Simulation summary

Within GGA-PBEsol, Zn2HgBiI3 [Pm] is found to have a V/N of 38 Å^3/atom.

ZnGeP2 (ZGP) [P-4m2] (+2% biaxial strain in the (001) plane) was studied in LDA, where its V/N equals 20 Å^3/atom. As measured, unstrained ZnGeP2 (I-42d) has a volume of 20.05 Å³/atom (diffraction).

KLi2Sb [R-3m] was studied in MACE-MPA-0+D3(BJ) (machine-learned potential), where its V/N equals 26 Å^3/atom.

Ni2CuGa [P4/mmm] was studied in PET-OMat-S (machine-learned potential), where its V/N equals 12 Å^3/atom.

Pd5Tl [Cmmm] was studied in r²SCAN, where its V/N equals 16 Å^3/atom.

InAsO4 (indium(III) arsenate) [Cmcm] was studied in MACE-MPA-0 (machine-learned potential), where its V/N equals 14 Å^3/atom.

Ga2AlBSb4 [P3m1] was studied in MACE-MPA-0 (machine-learned potential), where its V/N equals 27 Å^3/atom.

Ag2O3 (disilver trioxide) [Fdd2] (-2% biaxial strain in the (100) plane) was studied in MACE-MPA-0 (machine-learned potential), where its V/N equals 13 Å^3/atom. When unstrained Ag2O3 (Fdd2) is measured, the volume is 12.36 Å³/atom (diffraction).